{"formula": "TiWAlC", "sg": "P6₃mc, hexagonal", "xc": "GGA-PBEsol", "elastic constant C33 [GPa]": 333.1, "elastic constant C44 [GPa]": 149.9, "Poisson's ratio from the Hill-averaged bulk and shear moduli": 0.211, "longitudinal wave velocity of the polycrystalline aggregate [km/s]": 6.551, "transverse sound velocity vt of the polycrystalline aggregate [km/s]": 3.964, "Debye temperature derived from elastic moduli [K]": 552.6}
{"formula": "3R-LaCuO₂", "xc": "GGA-PBEsol", "elastic constant C33 [GPa]": 206.3, "elastic constant C44 [GPa]": 10.44, "Poisson's ratio from the Hill-averaged bulk and shear moduli": 0.389}
{"formula": "W₂MoN₃", "sg": "P6̄m2, hexagonal", "xc": "GGA-PBEsol", "elastic constant C33 [GPa]": 724.8, "elastic constant C44 [GPa]": 105.2, "unscreened plasma energy averaged over polarisation directions [eV]": 7.107, "unscreened plasma energy in the basal plane [eV]": 7.122, "intraband plasma energy for polarisation parallel to the c axis [eV]": 7.077, "product of resistivity and electron mean free path, averaged over directions [10⁻¹⁶ Ω m²]": 6.145}
{"formula": "C40 VSi₂", "xc": "GGA-PBEsol", "elastic constant C33 [GPa]": 468.1, "elastic constant C44 [GPa]": 140.1, "Poisson's ratio from the Hill-averaged bulk and shear moduli": 0.172, "longitudinal wave velocity of the polycrystalline aggregate [km/s]": 9.144, "transverse sound velocity vt of the polycrystalline aggregate [km/s]": 5.753, "Debye temperature derived from elastic moduli [K]": 813.4, "measured": "C33 = 422.3 GPa (experimental value quoted from Chu et al. 1996), C44 = 135.7 GPa (experimental value quoted from Chu et al. 1996), Poisson's ratio = 0.167, longitudinal speed of sound = 8.757 km/s (ultrasonic), transverse speed of sound = 5.54 km/s (by ultrasonic measurement), Debye temperature = 560 K (calorimetric)"}
{"formula": "ScYN₂", "sg": "R3m, rhombohedral", "xc": "GGA-PBEsol", "elastic constant C33 [GPa]": 218.1, "elastic constant C44 [GPa]": 24.93, "Poisson's ratio from the Hill-averaged bulk and shear moduli": 0.383, "longitudinal wave velocity of the polycrystalline aggregate [km/s]": 6.451, "transverse sound velocity vt of the polycrystalline aggregate [km/s]": 2.810, "Debye temperature derived from elastic moduli [K]": 375.1}
{"formula": "Zr₂N₂S", "sg": "P3̄m1, trigonal", "case": "biaxial ε∥ = +3%, (0001) plane", "xc": "GGA-PBEsol", "elastic constant C33 [GPa]": 231.6, "elastic constant C44 [GPa]": 98.34, "energy relative to the unstrained structure [meV/atom]": 25.63, "mean in-plane stress σ∥ (positive = tensile) [GPa]": 9.164, "Poisson's ratio from the Hill-averaged bulk and shear moduli": 0.266, "longitudinal wave velocity of the polycrystalline aggregate [km/s]": 6.687}
{"formula": "BaHI", "sg": "P4/nmm, tetragonal", "xc": "GGA-PBEsol", "elastic constant C33 [GPa]": 36.30, "elastic constant C44 [GPa]": 18.87, "Poisson's ratio from the Hill-averaged bulk and shear moduli": 0.255, "longitudinal wave velocity of the polycrystalline aggregate [km/s]": 3.125, "transverse sound velocity vt of the polycrystalline aggregate [km/s]": 1.792, "Debye temperature derived from elastic moduli [K]": 196.7}
{"formula": "macedonite (PbTiO₃)", "case": "biaxial ε∥ = -1%, (001) plane", "xc": "GGA-PBEsol", "elastic constant C33 [GPa]": 40.70, "elastic constant C44 [GPa]": 51.68, "energy relative to the unstrained structure [meV/atom]": 0.692, "mean in-plane stress σ∥ (positive = tensile) [GPa]": -0.893, "Poisson's ratio from the Hill-averaged bulk and shear moduli": 0.263, "longitudinal wave velocity of the polycrystalline aggregate [km/s]": 3.928, "measured": "unstrained PbTiO3 (P4mm): C44 = 65 GPa (single crystal, Brillouin scattering); unstrained PbTiO3 (tetragonal perovskite, P4mm): Poisson's ratio = 0.2; unstrained PbTiO3 (tetragonal, P4mm): C33 = 66 GPa"}
{"formula": "W₄Nb", "sg": "R3̄m, rhombohedral", "xc": "GGA-PBEsol", "elastic constant C33 [GPa]": 459.0, "elastic constant C44 [GPa]": 146.0, "unscreened plasma energy averaged over polarisation directions [eV]": 7.236, "unscreened plasma energy in the basal plane [eV]": 7.179, "intraband plasma energy for polarisation parallel to the c axis [eV]": 7.348, "product of resistivity and electron mean free path, averaged over directions [10⁻¹⁶ Ω m²]": 8.895}
{"formula": "CdZnTe₂", "sg": "R3m, rhombohedral", "xc": "GGA-PBEsol", "elastic constant C33 [GPa]": 80.66, "elastic constant C44 [GPa]": 15.83, "Poisson's ratio from the Hill-averaged bulk and shear moduli": 0.324, "longitudinal wave velocity of the polycrystalline aggregate [km/s]": 3.441, "transverse sound velocity vt of the polycrystalline aggregate [km/s]": 1.758, "Debye temperature derived from elastic moduli [K]": 186.5}
{"formula": "Sc3InN4", "sg": "I4/mmm", "xc": "GGA-PBEsol", "elastic constant C33 [GPa]": 361.8, "elastic constant C44 [GPa]": 150.2, "Poisson's ratio from the Hill-averaged bulk and shear moduli": 0.222, "longitudinal wave velocity of the polycrystalline aggregate [km/s]": 8.410, "transverse sound velocity vt of the polycrystalline aggregate [km/s]": 5.027, "Debye temperature derived from elastic moduli [K]": 732.6}
{"formula": "La2Bi", "sg": "I4/mmm", "xc": "GGA-PBEsol", "elastic constant C33 [GPa]": 109.3, "elastic constant C44 [GPa]": 25.72, "Poisson's ratio from the Hill-averaged bulk and shear moduli": 0.262, "longitudinal wave velocity of the polycrystalline aggregate [km/s]": 3.362, "transverse sound velocity vt of the polycrystalline aggregate [km/s]": 1.911, "Debye temperature derived from elastic moduli [K]": 197.8}
{"formula": "Cu₂InScO₄", "sg": "R3̄m, rhombohedral", "xc": "GGA-PBEsol", "elastic constant C33 [GPa]": 365.1, "elastic constant C44 [GPa]": 18.50, "Poisson's ratio from the Hill-averaged bulk and shear moduli": 0.366, "longitudinal wave velocity of the polycrystalline aggregate [km/s]": 5.957, "transverse sound velocity vt of the polycrystalline aggregate [km/s]": 2.737, "Debye temperature derived from elastic moduli [K]": 389.2}
{"formula": "HfZr2NbN4", "sg": "I-4m2", "xc": "GGA-PBEsol", "elastic constant C33 [GPa]": 634.5, "elastic constant C44 [GPa]": 116.5, "Poisson's ratio from the Hill-averaged bulk and shear moduli": 0.263, "longitudinal wave velocity of the polycrystalline aggregate [km/s]": 7.355, "transverse sound velocity vt of the polycrystalline aggregate [km/s]": 4.173, "Debye temperature derived from elastic moduli [K]": 614.5}
{"formula": "LaI₃", "sg": "P6₃/m, hexagonal", "xc": "GGA-PBEsol", "elastic constant C33 [GPa]": 42.73, "elastic constant C44 [GPa]": 22.88, "Poisson's ratio from the Hill-averaged bulk and shear moduli": 0.278, "longitudinal wave velocity of the polycrystalline aggregate [km/s]": 2.731, "transverse sound velocity vt of the polycrystalline aggregate [km/s]": 1.513, "Debye temperature derived from elastic moduli [K]": 149.3}
{"formula": "Al₂SbP", "sg": "P3m1, trigonal", "xc": "GGA-PBEsol", "elastic constant C33 [GPa]": 136.8, "elastic constant C44 [GPa]": 26.96, "Poisson's ratio from the Hill-averaged bulk and shear moduli": 0.279, "estimated Vickers hardness (empirical correlation) [GPa]": 5.134, "longitudinal wave velocity of the polycrystalline aggregate [km/s]": 5.635, "transverse sound velocity vt of the polycrystalline aggregate [km/s]": 3.122}
{"formula": "alpha-cristobalite GeO₂", "xc": "GGA-PBEsol", "elastic constant C33 [GPa]": 39.67, "elastic constant C44 [GPa]": 43.51, "longitudinal wave velocity of the polycrystalline aggregate [km/s]": 3.635, "transverse sound velocity vt of the polycrystalline aggregate [km/s]": 2.470, "Debye temperature derived from elastic moduli [K]": 326.2, "measured": "GeO2 (amorphous): transverse speed of sound = 2.21 km/s (290 K); GeO2 (rutile, P42/mnm): longitudinal speed of sound = 8.56 km/s (293 K, Hill average of single-crystal elastic constants, ultrasonic pulse); GeO2 (tetragonal, P42/mnm): Debye temperature = 870 K"}
{"formula": "AlBNAs", "sg": "R3m, rhombohedral", "xc": "LDA", "elastic constant C33 [GPa]": 364.5, "elastic constant C44 [GPa]": 73.17, "Poisson's ratio from the Hill-averaged bulk and shear moduli": 0.227, "longitudinal wave velocity of the polycrystalline aggregate [km/s]": 8.340, "transverse sound velocity vt of the polycrystalline aggregate [km/s]": 4.954, "Debye temperature derived from elastic moduli [K]": 710.3}
{"formula": "In₂GaN₃", "sg": "P3̄m1, trigonal", "xc": "GGA-PBEsol", "elastic constant C33 [GPa]": 387.5, "elastic constant C44 [GPa]": 102.5, "Poisson's ratio from the Hill-averaged bulk and shear moduli": 0.288, "longitudinal wave velocity of the polycrystalline aggregate [km/s]": 6.221, "transverse sound velocity vt of the polycrystalline aggregate [km/s]": 3.396, "Debye temperature derived from elastic moduli [K]": 499.4}
{"formula": "Sc₂AlN₃", "sg": "I4/mmm, tetragonal", "case": "+3% strain applied along the [001] axis", "xc": "GGA-PBEsol", "elastic constant C33 [GPa]": 294.2, "elastic constant C44 [GPa]": 176.1, "energy relative to the unstrained structure [meV/atom]": 8.653, "uniaxial stress σ (positive in tension) [GPa]": 8.688, "Poisson's ratio from the Hill-averaged bulk and shear moduli": 0.185, "longitudinal wave velocity of the polycrystalline aggregate [km/s]": 9.939}
{"formula": "MoSiAs", "sg": "P4/nmm, tetragonal", "xc": "GGA-PBEsol", "elastic constant C33 [GPa]": 308.9, "elastic constant C44 [GPa]": 95.08, "Poisson's ratio from the Hill-averaged bulk and shear moduli": 0.283, "longitudinal wave velocity of the polycrystalline aggregate [km/s]": 6.391, "transverse sound velocity vt of the polycrystalline aggregate [km/s]": 3.514, "Debye temperature derived from elastic moduli [K]": 471.8}
{"formula": "ScNi₂Si₂", "sg": "I4/mmm, tetragonal", "xc": "GGA-PBEsol", "elastic constant C33 [GPa]": 252.0, "elastic constant C44 [GPa]": 80.26, "Poisson's ratio from the Hill-averaged bulk and shear moduli": 0.317, "longitudinal wave velocity of the polycrystalline aggregate [km/s]": 6.729, "transverse sound velocity vt of the polycrystalline aggregate [km/s]": 3.481, "Debye temperature derived from elastic moduli [K]": 486.4}
{"formula": "matlockite-type BaFCl", "sg": "P4/nmm, tetragonal", "xc": "GGA-PBEsol", "elastic constant C33 [GPa]": 67.32, "elastic constant C44 [GPa]": 20.12, "Poisson's ratio from the Hill-averaged bulk and shear moduli": 0.313, "longitudinal wave velocity of the polycrystalline aggregate [km/s]": 4.005, "transverse sound velocity vt of the polycrystalline aggregate [km/s]": 2.088, "Debye temperature derived from elastic moduli [K]": 245.4, "measured": "C33 = 65.6 GPa (sound velocities), C44 = 20.4 GPa (sound velocities)"}
{"formula": "ScGaAl2N4", "sg": "R3m", "xc": "GGA-PBEsol", "elastic constant C33 [GPa]": 546.0, "elastic constant C44 [GPa]": 135.7, "Poisson's ratio from the Hill-averaged bulk and shear moduli": 0.225, "longitudinal wave velocity of the polycrystalline aggregate [km/s]": 9.511, "transverse sound velocity vt of the polycrystalline aggregate [km/s]": 5.665, "Debye temperature derived from elastic moduli [K]": 888.2}
{"formula": "TaVN₂", "sg": "P6̄m2, hexagonal", "xc": "GGA-PBEsol", "elastic constant C33 [GPa]": 886.9, "elastic constant C44 [GPa]": 252.2, "Poisson's ratio from the Hill-averaged bulk and shear moduli": 0.209, "longitudinal wave velocity of the polycrystalline aggregate [km/s]": 7.832, "transverse sound velocity vt of the polycrystalline aggregate [km/s]": 4.751, "Debye temperature derived from elastic moduli [K]": 735.5}
{"formula": "Li₂CaGeO₄", "sg": "I4̄2m, tetragonal", "case": "biaxial ε∥ = +3%, (001) plane", "xc": "GGA-PBEsol", "elastic constant C33 [GPa]": 111.1, "elastic constant C44 [GPa]": 49.67, "energy relative to the unstrained structure [meV/atom]": 9.782, "mean in-plane stress σ∥ (positive = tensile) [GPa]": 4.790, "Poisson's ratio from the Hill-averaged bulk and shear moduli": 0.249, "longitudinal wave velocity of the polycrystalline aggregate [km/s]": 6.391}
{"formula": "hexagonal ZnS", "case": "biaxial ε∥ = +2.25%, (0001) plane", "xc": "GGA-PBEsol", "elastic constant C33 [GPa]": 135.7, "elastic constant C44 [GPa]": 29.12, "energy relative to the unstrained structure [meV/atom]": 7.944, "mean in-plane stress σ∥ (positive = tensile) [GPa]": 3.318, "Poisson's ratio from the Hill-averaged bulk and shear moduli": 0.292, "longitudinal wave velocity of the polycrystalline aggregate [km/s]": 5.273, "measured": "unstrained ZnS (P63mc): C33 = 138 GPa (single crystal, ultrasonic), C44 = 28.6 GPa, Poisson's ratio = 0.31 (single crystal); unstrained ZnS (phase not stated): longitudinal speed of sound = 5.47 km/s"}
{"formula": "wurtzite CdS", "sg": "P63mc", "xc": "GGA-PBEsol", "elastic constant C33 [GPa]": 96.36, "elastic constant C44 [GPa]": 15.15, "Poisson's ratio from the Hill-averaged bulk and shear moduli": 0.372, "longitudinal wave velocity of the polycrystalline aggregate [km/s]": 4.191, "transverse sound velocity vt of the polycrystalline aggregate [km/s]": 1.893, "Debye temperature derived from elastic moduli [K]": 218.5, "measured": "C33 = 93.97 GPa (quoted from Bolef et al.), C44 = 14.9 GPa (hexagonal, single crystal, constant electric field), Poisson's ratio = 0.364 (isotropic average of measured elastic constants), longitudinal speed of sound = 4.5 km/s (300 K), transverse speed of sound = 1800 m/s (hexagonal, point group 6mm, single crystal, shear mode), Debye temperature = 215 K (hexagonal)"}
{"formula": "Ti₂RuC", "sg": "P6₃/mmc, hexagonal", "xc": "GGA-PBEsol", "elastic constant C33 [GPa]": 416.6, "elastic constant C44 [GPa]": 36.70, "Poisson's ratio from the Hill-averaged bulk and shear moduli": 0.344, "longitudinal wave velocity of the polycrystalline aggregate [km/s]": 6.789, "transverse sound velocity vt of the polycrystalline aggregate [km/s]": 3.310, "Debye temperature derived from elastic moduli [K]": 479.6}
{"formula": "GaAlN₂", "sg": "R3̄m, rhombohedral", "xc": "GGA-PBEsol", "elastic constant C33 [GPa]": 591.0, "elastic constant C44 [GPa]": 148.5, "Poisson's ratio from the Hill-averaged bulk and shear moduli": 0.209, "longitudinal wave velocity of the polycrystalline aggregate [km/s]": 9.136, "transverse sound velocity vt of the polycrystalline aggregate [km/s]": 5.543, "Debye temperature derived from elastic moduli [K]": 882.0}
{"formula": "tetragonal MgF₂", "xc": "GGA-PBEsol", "elastic constant C33 [GPa]": 201.1, "elastic constant C44 [GPa]": 53.04, "Poisson's ratio from the Hill-averaged bulk and shear moduli": 0.281, "longitudinal wave velocity of the polycrystalline aggregate [km/s]": 7.342, "transverse sound velocity vt of the polycrystalline aggregate [km/s]": 4.051, "Debye temperature derived from elastic moduli [K]": 606.2, "measured": "C33 = 199 GPa (tetragonal, single crystal, 298 K), C44 = 55.2 GPa (single crystal, 298 K, ultrasonic pulse), Poisson's ratio = 0.269, longitudinal speed of sound = 7.41 km/s (rutile, polycrystal, 298 K, ultrasonic pulse), transverse speed of sound = 4.14 km/s (rutile, polycrystal), Debye temperature = 626 K (single crystal, 173 K, from elastic constants)"}
{"formula": "RuIr", "sg": "P4/mmm", "xc": "GGA-PBEsol", "elastic constant C33 [GPa]": 616.6, "elastic constant C44 [GPa]": 292.4, "unscreened plasma energy averaged over polarisation directions [eV]": 10.04, "unscreened plasma energy in the basal plane [eV]": 10.08, "intraband plasma energy for polarisation parallel to the c axis [eV]": 9.944, "product of resistivity and electron mean free path, averaged over directions [10⁻¹⁶ Ω m²]": 3.928}